Simulation summary

compound & symmetry & case & theory & cell volume per atom [Å³ per atom] & observed \\
\hline
luzonite Ga3AlAs4 & P-43m & -1.2% biaxial strain in the (001) plane & RPBE+D4 & 22.0 & - \\
CGeSi₄ & P3m1 & - & GFN1-xTB (tight binding) & 18.7 & - \\
ReSSe & P-6m2 & - & PBE+D3(BJ) & 17.9 & - \\
GaSbO₄ (gallium antimonate) & P3₁21 & - & MACE-MPA-0 (machine-learned potential) & 16.1 & - \\
Ti & Im-3m & at 3 GPa & DFT (PBE) & 16.7 & Ti (Im-3m) at ambient pressure: volume = 17.68 Å³/atom (298 K, diffraction) \\
Ru₂GeSi & P2₁ & P = 1.5 GPa & PET-OMAD-S (machine-learned potential) & 13.4 & - \\
PtPdNi₂Si₄ & Pm & (001) in-plane biaxial strain of -0.8% & PET-OMat-S (machine-learned potential) & 13.6 & - \\
Ca₂ZrPtO₆ & C2/m & - & PET-OMat-S (machine-learned potential) & 12.4 & - \\
In₂GaAlO₆ & Cm & - & DFT (PBEsol) & 11.6 & - \\
Ga3AlP4 & Amm2 & +0.75% biaxial strain in the (001) plane & PET-OMat-S (machine-learned potential) & 21.0 & - \\
InSb (indium monoantimonide) & - & - & MACE-MPA-0 (machine-learned potential) & 36.1 & volume = 33.98 Å³/atom (diffraction) \\
B2 RuNb & Pm-3m & - & DFT (PBE) & 16.0 & volume = 16.14 Å³/atom (diffraction) \\
CrB-type HfAl & - & P = 5 GPa & DFT (PBE) & 18.3 & - \\
HfWMo2N4 & P3m1 & at 7.5 GPa & r2SCAN meta-GGA & 10.2 & - \\
Sr₂ZrSnO₆ & P4/m & (001) in-plane biaxial strain of +2% & rigid-ion Morse (force field) & 14.2 & - \\
LiF (lithium fluoride) & Pm3̄m & P = 6 GPa & SevenNet-l3i5 (machine-learned potential) & 7.7 & LiF (Fm-3m) at ambient pressure: volume = 8.17 Å³/atom (diffraction) \\
B2 LaMg & Pm-3m & - & DFT (PBEsol) & 29.9 & volume = 31.05 Å³/atom (diffraction) \\
ScGe₂TaO₆ & Fm3̄m & P = 4.5 GPa & TPSS & 12.6 & - \\
2H-zinc monosulfide & - & +1% strain applied along the [0001] axis & PET-OMAD-S (machine-learned potential) & 19.3 & unstrained ZnS (P63mc): volume = 19.81 Å³/atom (diffraction) \\
ZrTaTi₂Si₄ & Pmmm & P = 8 GPa & optB86b-vdW & 14.9 & - \\
BiSb₃Te₆ & R3m & - & PBE+D3(BJ) & 32.0 & - \\
NbWCo₆ & P6̄m2 & (0001) in-plane biaxial strain of +1.2% & MACE-MPA-0 (machine-learned potential) & 12.1 & - \\
Nb₂W₂CN₃ & Cmmm & - & PET-MAD-S 1.6 (machine-learned potential) & 10.7 & - \\
LaPO₄ (lanthanum(III) phosphate) & I4₁/amd & - & DFT (PBEsol) & 13.6 & LaPO4 (P21/c): volume = 12.74 Å³/atom (diffraction) \\
Hf₂Zr₂NbC₃N₂ & Imm2 & (100) in-plane biaxial strain of -1.5% & DFT (PBEsol) & 11.6 & - \\
Cr₃GaO & Pm3̄m & P = 10 GPa & vdW-DF-cx & 10.6 & - \\
MnMgC₂O₆ & R3̄ & - & PET-OMat-S (machine-learned potential) & 10.2 & - \\
In₃Ga₂Al₃P₈ & Cm & - & DFT (PBEsol) & 22.1 & - \\
rhombohedral BaTiO3 & R3m & -2.4% uniaxial strain along [1-100] & SevenNet-l3i5 (machine-learned potential) & 13.5 & unstrained BaTiO3 (R3m): volume = 12.84 Å³/atom (diffraction) \\
CdZnO₂ & Pmc2₁ & (010) in-plane biaxial strain of +2.25% & PET-OMat-S (machine-learned potential) & 14.8 & - \\
gray elemental selenium & - & - & LAK & 31.4 & volume = 26.10 Å³/atom (diffraction) \\
Ru4PdNi3Si4 & Pm & -0.5% uniaxial strain along [010] & r2SCAN meta-GGA & 12.4 & - \\